Calculated properties

Task: estimate the r2SCAN result for Hf18C14Bi6NI in P31m, No. 157.
Answer: average volume per atom 17.6 Å³/atom

Task: estimate the HSE06 result for Ti2Sr4GeO10 in I4/mmm, No. 139.
Answer: average volume per atom 12.3 Å³/atom

Task: estimate the r2SCAN result for MoTi2CaN4 in P63/mmc, No. 194.
Answer: average volume per atom 10.5 Å³/atom

Task: estimate the r2SCAN result for ZrPtBa3Se2S4 in Cc, No. 9.
Answer: average volume per atom 27.9 Å³/atom

Task: estimate the r2SCAN result for Ti4Sc4TeO16 in P-1, No. 2.
Answer: average volume per atom 12.5 Å³/atom

Q: What does r2SCAN give for Rh6LaAs4 in P-6m2, No. 187?
A: The average volume per atom is 15.9 Å³/atom.

Task: estimate the r2SCAN result for Mg8TiHg7 in Pmm2.
Answer: average volume per atom 20.3 Å³/atom

Q: What does HSEsol give for InAgTeS in I212121, No. 24?
A: The average volume per atom is 28.0 Å³/atom.

Task: estimate the r²SCAN+rVV10 result for CdBi2Se4 in Fd-3m, No. 227.
Answer: average volume per atom 30.1 Å³/atom

Task: estimate the r²SCAN+rVV10 result for Os3Sb2S4 in P21/c.
Answer: average volume per atom 17.9 Å³/atom

Q: What does r2SCAN give for Ga2La4O9 in P21/c, No. 14?
A: The average volume per atom is 16.3 Å³/atom.
In the lab, it shows a volume of 16.34 Å³/atom (diffraction).

Task: estimate the r²SCAN+U+rVV10 result for V2MgF12 in P21, No. 4.
Answer: average volume per atom 12.0 Å³/atom

Task: estimate the HSEsol result for delafossite copper gallium oxide in R-3m, No. 166.
Answer: average volume per atom 10.7 Å³/atom
As measured, it has a volume of 11.32 Å³/atom (diffraction).

Task: estimate the r2SCAN result for B2 InLa.
Answer: average volume per atom 31.0 Å³/atom

Q: What does r²SCAN+D4 give for lanthanum dibromide (LaBr2) in P-3m1, No. 164?
A: The average volume per atom is 33.6 Å³/atom.
Measurements on LaBr2 (P63/mmc) find a volume of 33.71 Å³/atom (diffraction).

Task: estimate the r2SCAN result for GaPd4Ni2Si5 in Pmc21, No. 26.
Answer: average volume per atom 14.0 Å³/atom

Task: estimate the HSE06 result for Mg2Sn3O8 in P63mc.
Answer: average volume per atom 12.1 Å³/atom

Q: What does r²SCAN+rVV10 give for AgSr24Si7O8 in Pm, No. 6?
A: The average volume per atom is 25.5 Å³/atom.

Task: estimate the r²SCANh result for TcTi15Pb8O39N in Cm, No. 8.
Answer: average volume per atom 13.7 Å³/atom

Q: What does r2SCAN give for Ti2Zr2N3 in C2/m, No. 12?
A: The average volume per atom is 12.3 Å³/atom.

Q: What does r2SCAN give for BaCoIrAs2 in P4/nmm?
A: The average volume per atom is 20.6 Å³/atom.

Task: estimate the r2SCAN result for LuGe2 in I41/amd, No. 141.
Answer: average volume per atom 20.1 Å³/atom

Q: What does r²SCAN+rVV10 give for TiS in R3m?
A: The average volume per atom is 16.4 Å³/atom.
Measurements on TiS (R-3m) find a volume of 14.86 Å³/atom (diffraction).

Task: estimate the HSE06 result for lanthanum trihydride (LaH3) in Pm-3m, No. 221.
Answer: average volume per atom 24.7 Å³/atom